{"formula": "Ti₁₂AgZn₃", "sg": "P4/mmm, tetragonal", "case": "copper substitutional on zinc (Cu_Zn) (site 2 of 2), 1 out of 6", "xc": "r²SCAN+SOC", "density of states within about 0.4 eV of the Fermi level [states/eV per atom]": 1.260}
{"formula": "ScPt₂Ag", "sg": "I4/mmm, tetragonal", "case": "tantalum substitutional on scandium (Ta_Sc), 1 out of 8", "xc": "PET-MAD-S 1.6 (machine-learned potential)", "substitution energy [eV]": 1.5}
{"formula": "LaFAt2", "sg": "R3m", "case": "sheet, 1 layer", "xc": "rVV10", "electron affinity [eV]": 3.8}
{"formula": "MgCdSSe", "sg": "Pmn2₁, orthorhombic", "xc": "rev-vdW-DF2", "calculated smallest direct gap [eV]": 1.281}
{"formula": "VMoIr₆", "sg": "P6̄m2, hexagonal", "case": "neutral iridium vacancy defect (Va_Ir) (site 2 of 2), cell size N_atoms = 24", "xc": "DFT-LDA", "density of states within about 0.4 eV of the Fermi level [states/eV per atom]": 0.600}
{"formula": "RhZn₂Al₆", "sg": "P31m, trigonal", "case": "neutral aluminum vacancy defect (Vac_Al) (13-fold site), pure-element reservoirs, 27-atom supercell", "xc": "PET-OMat-S (machine-learned potential)", "formation energy [eV]": 0.6}
{"formula": "HfZrGa6", "sg": "P4/mmm", "case": "neutral Ga vacancy (next to 8 Ga and 4 Hf), 32-atom cell", "xc": "r²SCAN+SOC", "density of states within about 0.4 eV of the Fermi level [states/eV per atom]": 0.332}
{"formula": "(100) Ag₂ClBr surface", "sg": "Fmm2, orthorhombic", "case": "5.6 Å thick film", "xc": "PET-MAD-S 1.6 (machine-learned potential)", "surface energy [J/m2]": 0.1}
{"formula": "Sr2ZnIn2", "sg": "C2/m", "xc": "r²SCAN", "density of states within about 0.4 eV of the Fermi level [states/eV per atom]": 0.621}
{"formula": "ZrICl", "sg": "C2/m, monoclinic", "case": "bromine substitutional on chlorine (Br_Cl), 8.33% Br substitution", "xc": "r²SCAN+D3(BJ)", "lattice constant a [Å]": 14.90, "lattice constant b [Å]": 3.578, "lattice constant c [Å]": 6.406, "mean distance from the doped site to its 3 nearest neighbours [Å]": 2.811, "change in volume per atom [%]": 0.656}
{"formula": "MgTiNi₄", "sg": "F4̄3m, cubic", "case": "neutral magnesium vacancy defect (Vac_Mg), cell size N_atoms = 24", "xc": "HSE", "density of states within about 0.4 eV of the Fermi level [states/eV per atom]": 0.527}
{"formula": "ZnIn₅Te₈", "sg": "C2, monoclinic", "case": "neutral tellurium vacancy defect (Vac_Te) (site 4 of 4), cell size N_atoms = 28", "xc": "DFT-LDA", "density of states within about 0.4 eV of the Fermi level [states/eV per atom]": 0.108}
{"formula": "Ag₃MnF₇", "case": "slab cut parallel to the (010) plane, film thickness ~11 Å, plane indexed on the ordered lattice", "xc": "r²SCAN", "ionization potential [eV]": 6.1}
{"formula": "CaAuBi₂", "sg": "I4/mmm, tetragonal", "xc": "PET-OMAD-S (machine-learned potential)", "elastic constant C44 [GPa]": 7.81, "Poisson's ratio (Hill average)": 0.396, "longitudinal speed of sound in a polycrystal [km/s]": 2.549, "transverse speed of sound in a polycrystal [km/s]": 1.058, "elastic Debye temperature [K]": 120.6}
{"formula": "GeS₂", "sg": "Fdd2, orthorhombic", "xc": "r²SCAN", "lattice constant a [Å]": 11.20, "lattice constant b [Å]": 22.71, "lattice constant c [Å]": 7.916, "measured": "a = 11.66, b = 22.34, c = 6.86 Å (diffraction, on the paper's own axes)"}
{"formula": "MgRh3In2", "sg": "P4/mmm", "case": "(110) surface, 6.7 Å film", "xc": "TM", "density of states within about 0.2 eV of the Fermi level [states/eV per atom]": 0.645}